crystal, symmetry, system, method, remark, result, measured
CaCo₃SiGe₃O₁₂, R3̄, -, PBEsol+DMFT, -, largest paramagnetic-state d-shell local moment at long times 2.895 μB; largest instantaneous d-electron local moment 2.916 μB, -
Sc₄RhNi₂Zn, R3̄m, -, r2SCAN+rVV10, -, cell volume per atom 16.4 Å³ per atom, -
VCuCd₂, P4/mmm, in the VCuGa₂ lattice, PET-OMat-S (machine-learned potential), "doubtful: a control may not isolate what it is meant to, or may not be quite as described", elastic constant C44 138.5 GPa, -
AgAlSiS₄, I4̄, -, PET-OMAD-S (machine-learned potential), -, K0 45 GPa, -
SrCa2In2As4, P-1, C2/m order, GGA-PBEsol, -, theoretical Eg 0.27 eV, -
Nb₃Si₂, P4/mbm, "(100) biaxial strain, ε = -1.6%", MACE-MPA-0 (machine-learned potential), -, ΔE vs. the undeformed cell 10.02 meV atom⁻¹; average in-plane stress (tensile positive) -6.576 GPa, -
MgIn₂SiN₄, I4̄2m, -, r²SCAN, -, mass density 5.420 g/cm³; ⟨dNN⟩ 1.905 Å; lattice parameter a 4.785 Å; lattice parameter c 9.044 Å; average Si-site bond length (4 nearest neighbors) 1.764 Å, -
tetragonal scheelite BiVO₄, -, "(001) biaxial strain, ε = -0.8%", r²SCAN, -, cell volume per atom 12.6 Å³ per atom, unstrained BiVO4 (Pbcn): volume = 13.51 Å³/atom (diffraction)
Pd₅CuAg₄, P4/mmm, -, PET-OMat-S (machine-learned potential), -, wavenumber of the lowest-lying optical phonon at the Brillouin zone centre (negative if imaginary) 39.48 1/cm, -
MgZnS2, P3m1, -, PBEsol+D3(BJ), -, conduction-band effective mass 0.20 m_0, -
Co4FePtNi12, P-1, "+2% uniaxial strain along [100], other dimensions held", HSE12, -, DOS within ~0.4 eV of EF 0.182 states/eV per atom; spin polarization ratio near the Fermi energy 6.22 %; maximum local spin moment 3.421 μB, -
Hf2IrRhCo2Ga2, P-4m2, -, GGA-PBEsol, -, cell volume per atom 14.5 Å³ per atom, -
Ru₅CoPd₃Pt, Pmm2, -, GGA-PBEsol, -, cell volume per atom 13.6 Å³ per atom, -
MnCu₁₄Sn, P4/mmm, -, SevenNet-l3i5 (machine-learned potential), -, elastic constant C44 54.49 GPa; Poisson's ratio from the Hill-averaged bulk and shear moduli 0.383; longitudinal sound velocity vl (polycrystalline) 4.609 km/s; transverse sound velocity vt of the polycrystalline aggregate 2.008 km/s; ΘD (elastic) 289.6 K, -
CuPtNiGa, P4/nmm, in the PtAuNiGa lattice, PBEsol+SOC, -, theoretical Eg 0.00 eV, -
Lu2RuIr, Fm-3m, on the lattice of Sc2RuIr, GGA-PBEsol, -, K0 248 GPa, -
WAs₂, C2/m, -, OFR2, -, formation energy per atom -0.09 eV/atom, -
Pb₅SnS₅Se, Pm, uniaxial strain ε = +2% along [100], HSE, -, lattice parameter a 7.506 Å; b-axis length 4.214 Å; lattice parameter c 10.32 Å; mass density 7.089 g/cm³; ⟨dNN⟩ 2.828 Å; minimum first-shell coordination distance d_min of Se 2.942 Å, -
W₂VSe₄Te₂, P3m1, "(0001) biaxial strain, ε = -1%", HSE06+D3(BJ), doubtful, theoretical Eg 0.30 eV, -
Cs₂PbO₂, P1̄, -, r²SCAN, -, conduction-band effective mass 0.77 m_0, -
VS, P6₃mc, -, optPBE-vdW, -, DOS within ~0.2 eV of EF 1.018 states/eV per atom; average Fermi velocity 2.120 10⁵ m/s; spin polarization ratio near the Fermi energy 11.66 %; maximum local spin moment 2.400 μB, -
CaIn₂O₄, Fd3̄m, -, MACE-MPA-0 (machine-learned potential), without LO-TO splitting, top zone-centre optical mode 556 1/cm, -
Ag2HgGeSeTe3, P1, -, HSE, doubtful: a label or description may not fit the structure that was computed, theoretical Eg 0.43 eV, -
Ge₆SSe₃Te₂, P3m1, -, r²SCAN, -, formation energy per atom -0.11 eV/atom, -
C₆H₈N₁₀O₁₀, P1̄, "+1% (001) biaxial strain, out-of-plane dimension fixed", rVV10, -, conduction-band effective mass 4.16 m_0, -
fcc Rh, -, "(110) biaxial strain, ε = -2%", SevenNet-0 (machine-learned potential), -, ΔE vs. the undeformed cell 11.98 meV atom⁻¹; average in-plane stress (tensile positive) -6.788 GPa, -
Cs₄Cu₂PBi, Amm2, -, r²SCAN, -, hole effective mass (harmonic mean over directions) 1.310 m_0; median photon energy hν for optical transitions 3.452 eV, -
Cs₂LiCrH₆, P3̄m1, FM state, LDA, -, cell volume per atom 15.3 Å³ per atom, -
TaW₂AlC₂, P6₃/mmc, -, HSE, doubtful: it includes the strain energy of another functional's geometry, formation energy per atom -0.23 eV/atom, -
Nb2MnFeIr2Al2, P-4m2, -0.75% biaxial strain in the (001) plane, GGA-PBEsol, -, strain perpendicular to the (001) plane 0.814 %, -
orthorhombic WP₂, -, -, r²SCAN, -, cell volume per atom 14.8 Å³ per atom, volume = 14.64 Å³/atom (diffraction)
ordered PbS₀.₂₅Se₀.₇₅, P4/mmm, -, GGA-PBEsol, -, lattice parameter a 4.277 Å; lattice parameter c 12.13 Å; mass density 8.213 g/cm³; ⟨dNN⟩ 3.003 Å, -